First-principles data

[DFT (r2SCAN)] Se4 Sn1 Te8 Zn11 [P1]: volume = 27 Å³ per atom
[hybrid DFT (HSE06)] Ba2SrUO6 [I4/mmm], no spin: volume = 18 Å³ per atom
[DFT (r2SCAN)] As2 Ho1 Ni4 [P42/mnm]: shear modulus = 70 GPa, Young's modulus = 184 GPa
[the study of adsorption in the RPA (on RPBE's orbitals and structures)] Rh3InAl2 [P4/mmm], (001) surface, sites: 2: energy of CO on one atom less that at its best other site, in the RPA = -0.41 eV
[r2SCAN+U+rVV10] LiCuO2 [C2/m]: theoretical least direct gap = 0.98 eV
[DFT (r2SCAN)] tantalum carbide [P63/mmc]: shear modulus = 193 GPa, Young's modulus = 486 GPa; vs observed: TaC (Fm-3m): shear modulus 216 GPa (room-temperature experiment of Brown et al. 1966), Young's modulus 560 GPa
[r2SCAN+rVV10] As1 B3 P2 [P3m1], (10-11) face (remark: may be polar): surface energy = 2.1 J/m²
[DFT (r2SCAN)] Al2 Fe1 Ni4 Ti1 [P4/mmm], (100) face: surface energy = 1.9 J/m²
[DFT (r2SCAN)] Al3 Ge2 K5 Li1 Na1 O12 [P1]: magnetic moment = 0.0 μB per atom
[DFT (r2SCAN)] Ac1 H2 La1 N2 Na2 O2 [P-3m1]: magnetic moment = 0.0 μB per atom
[DFT (r2SCAN)] Mn2Cr5SbO12 [P-3m1]: density = 5.24 g/cm³, energy above competing phases = 35 meV/atom, cohesive energy = 5.22 eV/atom
[r2SCAN+rVV10] pseudowollastonite-type strontium germanate: electrons' distance to the next band at their edge = 1.53 eV, holes' least distance to the next band, among the states near their edge = 0.00 eV, hole mass in the lightest direction = 2.67 mₑ, hole mass in the heaviest direction = 6.13 mₑ, distance from the holes' edge to the other spin's = 0.00 eV, holes' distance to the next band at their edge = 0.10 eV
[r2SCAN+rVV10] SnSbSe2S2 [P-3m1]: density = 5.13 g/cm³, energy above competing phases = 46 meV/atom, cohesive energy = 3.31 eV/atom, states at Fermi level = 0.30 per eV per atom
[DFT (r2SCAN)] MnRh2Ir2Ga3 [F-43m]: shear modulus = 97 GPa, Young's modulus = 254 GPa
[r2SCAN+U] Al1 Mn1 O6 Sm2 [P21/c]: shear modulus = 93 GPa, Young's modulus = 237 GPa
[r2SCAN+U] molybdenum(III) oxide [Ia-3]: largest atomic moment = 1.79 μB, magnetisation = 0.00 T
[r2SCAN+U] LuBi11W4Te4O42 [P1], neutral O vacancy: change of the net moment by a vacancy = 0.00 μB
[r2SCAN+rVV10] Cs6 F23 Te4 Tl2 Y1 [P2/m]: volume = 22 Å³ per atom
[DFT (r2SCAN)] As2 In1 Y1 [P3m1]: bulk modulus = 60 GPa
[DFT (r2SCAN)] Al1 Cu1 Li1 [P-3m1], (10-10) face: work function = 3.0 eV
[r2SCAN+rVV10] La1 Ru2 Si1 [I41/amd]: theoretical band gap = 0.0 eV
[an optimally tuned hybrid (PBE-based)] ZnCl2 [P42/mnm]: tuned share of exact exchange at short range = 41.3 %, spread of the Wannier function that it's tuned on = 1.27 Å²
[r2SCAN+U] O16 Pt1 W4 Zn3 [P-1]: bulk modulus = 111 GPa
[DFT (r2SCAN)] IrCu3H [Imma]: density = 12.29 g/cm³, energy above competing phases = 66 meV/atom, cohesive energy = 4.16 eV/atom, states at Fermi level = 0.41 per eV per atom
[r2SCAN+U] Ca1 Mn2 O14 P4 [P1]: largest atomic moment = 3.35 μB, magnetisation = 0.00 T, lead of parallel spins over the best other order = -1 meV per magnetic atom
[r2SCAN+rVV10] Ca3 Co8 Ge8 Na2 [I4/mmm]: volume = 16 Å³ per atom
[hybrid DFT (HSE06)] Al2 Mg2 S5 [P-3m1]: theoretical least direct gap = 3.20 eV
[DFT (r2SCAN)] N8 Ti4 Zr3 [R-3m]: formation energy = -1.8 eV per atom
[r2SCAN+rVV10] Ga5 Se7 [R-3]: density = 5.06 g/cm³, energy above competing phases = 153 meV/atom, cohesive energy = 3.38 eV/atom, states at Fermi level = 0.25 per eV per atom
[DFT (r2SCAN)] thallium niobate [R3m]: density = 8.27 g/cm³, energy above competing phases = 63 meV/atom, cohesive energy = 5.65 eV/atom
[DFT (r2SCAN)] Hf11 Ni1 O24 [P-1]: energy of a vacancy of O in a face = 0.16 eV
[DFT (r2SCAN)] Sm3Co2Ge3 [Cmcm]: formation energy = -0.7 eV per atom